Computed values

We ran HSE on AsHf$_{3}$Ta (Pm$\bar{3}$m) and found that its ν (Hill average) is 0.290, its polycrystalline longitudinal elastic wave velocity v$_{l}$ is 4.309 km/s, its speed of sound (shear waves, polycrystal) is 2.345 km/s and its Debye temperature (elastic) is 273.6 K.
When AlBaGeZn$_{2}$ (Imm2) is calculated with mBEEF, the electronic density of states near the Fermi level (within about 0.2 eV) is 0.269 states/eV per atom.
When H$_{6}$Mg$_{2}$Sr (P4/mmm) (P = 4 GPa) is calculated with optB86b-vdW, the V/N is 11.7 Å3/atom.
Measurements on FePt (P4/mmm) find a volume of 13.70 Å³/atom (diffraction). We ran GGA-PBEsol on FePt (Amm2) and found that its V/N is 13.5 Å3/atom.
We ran r²SCAN on IrNaS$_{2}$ (P3m1) and found that its formation energy per atom is -0.78 eV atom⁻¹.
We ran r²SCAN on K3Y2LuTe6 (C2/m) and found that its density is 4.846 g/cm^3, its mean NN distance is 3.177 Å, its length of lattice vector a is 7.737 Å, its length of lattice vector b is 13.40 Å, its c-axis lattice parameter is 8.566 Å and its β (conventional cell) is 107.5 degrees.
In the lab, unstrained BN (zinc blende, F-43m) shows a highest zone-centre phonon of 1055 cm⁻¹ (UV Raman). We ran non-SCC DFTB (tight binding) on BN (F$\bar{4}$3m) (under uniaxial strain of +1.2% in the [001] direction) (remark: without LO-TO splitting) and found that its ω$_{max}$(Γ) is 860 cm-1.
When CaHfIr$_{2}$Nb (I$\bar{4}$m2) (cell parameters taken from CaTiNbIr$_{2}$) is calculated with GGA-PBEsol, the ρ × λ parallel to the c axis is 16.05 10⁻¹⁶ Ω m².